Calculated properties

rev-vdW-DF2 predicts that SbI3 (P63) (-1.2% uniaxial strain along [11-20]) has an electron effective mass of 0.42 m₀.
r2SCAN0+D4 gives In2SbP (P-4m2) (on the lattice of In2AsP) a calculated direct band gap of 1.451 eV.
PBEsol predicts that Ti2BiKO6 (I-42m, tetragonal) has an enthalpy of formation of -2.48 eV per atom.
PET-OMat-S (machine-learned potential) predicts that MnSn2 (I4/mcm) (-2.25% biaxial strain in the (100) plane) has a strain-induced change in total energy of 12.98 meV per atom and a mean in-plane stress σ∥ (positive = tensile) of -4.867 GPa.
PBEsol gives TaTl3Se4 (I-43m, cubic) a hole eff. mass (directional harmonic avg.) of 0.702 m₀.
TPSS gives NaS (P63/mmc, hexagonal) an electronic DOS in a window of about ±0.2 eV centered on the Fermi energy of 1.994 states/eV per atom and a Fermi-surface average of vF of 1.237 10⁵ m/s.
PBEsol predicts that Al2Ga3InN6 (Cm, monoclinic) has an electron effective mass of 0.19 m₀.
Experiment gives HfSe2 (P-3m1) a band gap of 1.31 eV (20 K, transmittance and thermoreflectance). PBEsol0 gives 1T-HfSe2 (P-3m1, trigonal) a calculated VBM–CBM gap of 1.54 eV.
GW (G0W0 from PBEsol) predicts that ordered Ga0.5Al0.5N (P3m1, trigonal) has a calculated VBM–CBM gap of 4.30 eV.
PET-OMAD-S (machine-learned potential) predicts that Ga5InSbAs5 (P3m1, trigonal) has a lowest optical-branch frequency at the BZ center (negative for an imaginary mode) of 28.17 cm⁻¹.
PBE+D3 predicts that wurtzite ZnS (-2.4% biaxial strain in the (11-20) plane) has a strain-induced change in total energy of 8.938 meV per atom and a mean in-plane stress σ∥ (positive = tensile) of -2.938 GPa.
PBEsol predicts that Ag2AsO3F (C2/c) (-3% uniaxial strain along [100]) has a volume per atom of 14.1 Å³/atom.
Experiment gives C (diamond, Fd-3m) a hole mass of 1.1 m_e (single crystal, 1e+16 carriers per cm³, 300 K, type IIb, p-type, optical). LDA gives hexagonal diamond (C) a hole eff. mass (directional harmonic avg.) of 0.465 m₀.
PBEsol predicts that TaCdO3 (Pm-3m, cubic) (on the lattice of HgTaO3) has an electronic DOS in a window of about ±0.2 eV centered on the Fermi energy of 0.378 states/eV per atom.
PBE predicts that TaZr2TiSi4 (Pmm2, orthorhombic) (+0.8% uniaxial strain along [010]) has a calculated VBM–CBM gap of 0.00 eV.
In the lab, unstrained InSe (rhombohedral, R3m) shows a = 4 Å (X-ray diffraction) and a density of 5.59 g/cm³. PBE+D3(BJ) gives gamma-InSe (+2.25% uniaxial strain along [11-20]) a lattice constant a of 4.041 Å, a c lattice constant of 24.74 Å, a crystal density of 5.442 g/cc, a nearest-neighbor distance averaged over all atoms of 2.661 Å, a minimum first-shell distance around In of 2.660 Å and a largest In–ligand distance in the first coordination shell of 2.796 Å.
PET-OMat-S (machine-learned potential) predicts that Mo2WTa2 (I4mm, tetragonal) (+1.5% biaxial strain in the (001) plane) has a volume per atom of 17.0 Å³/atom.
r2SCAN gives In (Pm-3m, cubic) an electronic DOS in a window of about ±0.2 eV centered on the Fermi energy of 0.522 states/eV per atom, a Fermi-surface average of vF of 13.76 10⁵ m/s, an elastic constant C11 of 86.02 GPa, an elastic constant C12 of 15.78 GPa and an elastic constant C44 of -5.37 GPa.
vdW-DF-C09 gives a freestanding sheet of TiSSe (remark: doubtful: it includes the strain energy of another functional's geometry) an enthalpy of formation of -1.29 eV per atom.
SCAN predicts that rhodochrosite (MnCO3) (R-3c) (-1.5% biaxial strain in the (10-10) plane, other dimensions held) has a calculated VBM–CBM gap of 3.16 eV.
LDA gives ordered HgS0.5Se0.5 (P3m1, trigonal) (remark: doubtful) a Hill shear modulus of 14.57 GPa, a VRH-averaged elastic modulus E of 40.50 GPa, an elastic constant C11 of 81.16 GPa, an elastic constant C12 of 55.89 GPa, an elastic constant C13 of 45.73 GPa and an elastic constant C33 of 95.10 GPa.
PBEsol gives RuCo2PdGe2 (P-6m2, hexagonal) (at 10 GPa) a net spin moment of 0.21 Bohr magnetons per atom.
PET-OMAD-S (machine-learned potential) predicts that MgHg3ZnTe5 (Imm2) (+1.5% biaxial strain in the (100) plane, other dimensions held) has a strain-induced change in total energy of 4.140 meV per atom and a mean in-plane stress σ∥ (positive = tensile) of 1.292 GPa.
PBEsol predicts that a freestanding sheet of ordered Hf0.5Zr0.5SSe (+1% biaxial strain in its plane) has an IP of 5.94 eV.